Calculations on monoclinic FeTe₂O₅Br (P2₁/c, no. 14) with r²SCAN+rVV10, corrected for spin-orbit coupling yield a calculated band-gap energy of 1.67 eV. With optB86b-vdW, we obtain for TiFe (Pm-3m) an incompressibility of 203 GPa. Calculations on Cu3Au-type HfRh₃ with rev-vdW-DF2 yield an average volume per atom of 15.0 A^3/atom. Measurements on it find a volume of 14.96 Å³/atom (diffraction). Calculations on tetragonal GdAg₂ (I4/mmm, no. 139) with PBE0 yield a local spin moment on Gd of 7.14 μ_B. Calculations on K2Hg3Sn2S8 (Aea2) with rVV10 yield an average volume per atom of 27.9 A^3/atom. Experiment gives it a volume of 27.20 Å³/atom (293 K, diffraction). With optB86b-vdW, we obtain for A15 V3Ir (Pm-3n) an a-axis length of 4.752 Å. When V3Ir (Pm-3n) is measured, a = 4.785 Å (Cr3Si type). With optB88-vdW, we obtain for euclase (BeAlSiO₄(OH)) a calculated E_g (direct) of 5.67 eV. With DFT-PBE, we obtain for trigonal SrBi₂O₆ (P3̄1m, no. 162) an a-axis length of 5.638 Å and a c-axis lattice parameter of 5.439 Å. Measurements on it find a = 5.541, c = 5.34 Å (diffraction). Calculations on C14 Laves phase NbFe₂ with AM05 yield an average volume per atom of 12.3 A^3/atom. Calculations on orthorhombic Cd₄P₂I₃ (Pbca, no. 61) with SCAN yield an enthalpy of formation of -0.41 eV atom⁻¹. With HSEsol, we obtain for monoclinic CaTe₂O₅ (P2₁/c, no. 14) an average volume per atom of 16.6 A^3/atom. As measured, it has a volume of 16.87 Å³/atom (293 K, diffraction). With DFT-PBEsol, we obtain for galenobismutite (PbBi₂S₄) an a-axis length of 11.650 Å, a b of 4.050 Å and a c-axis lattice parameter of 14.459 Å. In the lab, it shows a = 11.79, b = 4.1, c = 14.59 Å (diffraction, on the paper's own axes). Calculations on PbFCl-type strontium chlorofluoride with r²SCAN0 yield an enthalpy of formation of -3.67 eV atom⁻¹. Calculations on orthorhombic cesium thiocyanate (Pnma, no. 62) with BLYP (remark: it relaxed far from the starting structure) yield an average volume per atom of 35.6 A^3/atom. Experiment gives it a volume of 26.31 Å³/atom (diffraction). Calculations on tetragonal K₂ZnSn₂Se₆ (P4/ncc, no. 130) (on the r2SCAN+rVV10 structure) with DFT-HSE06 yield a calculated band-gap energy of 2.50 eV. In the lab, K2ZnSn2Se6 (tetragonal) shows a band gap of 1.71 eV. Calculations on pyrite cobalt disulfide with PBE+D3 yield a local spin moment on Co of 0.85 μ_B. In the lab, it shows an ordered moment of 0.9 μB (pyrite type, for Co, neutron diffraction and NMR). Calculations on monoclinic K₄Ge(P₂S₆)₂ (C2/c, no. 15) with HSE06+D3 yield an a-axis length of 11.790 Å, a b of 7.642 Å, a c-axis lattice parameter of 22.914 Å and a β angle of 99.67 degrees. With DFT-PBEsol, we obtain for orthorhombic CePt (Cmcm, no. 63) an average volume per atom of 22.5 A^3/atom. Experimentally, it has a volume of 23.78 Å³/atom (diffraction). Calculations on Heusler Ni₂TiGa (Fm3̄m, no. 225) with r²SCAN-L yield a local spin moment on Ni of 0.00 μ_B and a local spin moment on Ti of 0.00 μ_B. With DFT-PBE, we obtain for B1 manganese monoxide an enthalpy of formation of -1.25 eV atom⁻¹. Experiment gives it a formation enthalpy of -385 kJ/mol (298 K). Calculations on tetragonal uranium tetraboride (P4/mbm, no. 127) with LAK yield an enthalpy of formation of -0.60 eV atom⁻¹. In experiments on it, the formation enthalpy is -245.6 kJ/mol (298 K). Calculations on alpha-yttrium trialuminide with RPBE yield an average volume per atom of 20.2 A^3/atom. With DFT-PBEsol, we obtain for Fe2B2O5 (P-1) a local spin moment on Fe of 3.34 μ_B. Calculations on rock salt lead(II) selenide (Fm3̄m, no. 225) with MS2 yield an incompressibility of 54 GPa. As measured, PbSe (Fm-3m) has a bulk modulus of 54 GPa (cubic, from elastic constants). With vdW-DF3-opt2, we obtain for Ba2SmInSe5 (Cmc21) an average volume per atom of 29.8 A^3/atom. Experimentally, it has a volume of 29.67 Å³/atom (153 K, diffraction). With DFT-PBE, we obtain for CsCl-type LaAg an elastic modulus C33 of 60.7 GPa, an elastic modulus C44 of 21.8 GPa and an elastic modulus C66 of 21.8 GPa. Measurements on it find a C44 of 20.9 GPa (270 K, elastic constant measurement). Calculations on triclinic TlInP₂Se₆ (P1̄, no. 2) with SCAN yield an average volume per atom of 27.8 A^3/atom. Experimentally, it has a volume of 26.06 Å³/atom (175 K, diffraction). Calculations on orthorhombic Ba₂YInTe₅ (Cmc2₁, no. 36) with DFT-r2SCAN yield an energy of cohesion of 4.01 eV atom⁻¹. With r²SCAN+D4, we obtain for rock salt europium(II) oxide a longitudinal wave velocity v_l of 4.73 km/s, a shear sound velocity of 2.76 km/s and a T_D of 361 K. Experiment gives it a Debye temperature of 350 K (single crystal, from elastic constants, from ultrasonic elastic constants at 78 K). Calculations on alpha-bismuth(III) telluride with r²SCAN+D3 (remark: the highest polar mode's) yield a TO phonon frequency at Γ of 136 cm^-1. With PET-OMat (a learned potential that was trained on PBE), at its own relaxed structure and not DFT's, we obtain for OsAl2 (I4/mmm) an enthalpy of formation of -0.57 eV atom⁻¹. With DFT-PBE, we obtain for cubic KTO (remark: the highest of several) a Γ-point LO phonon wavenumber of 759 cm^-1.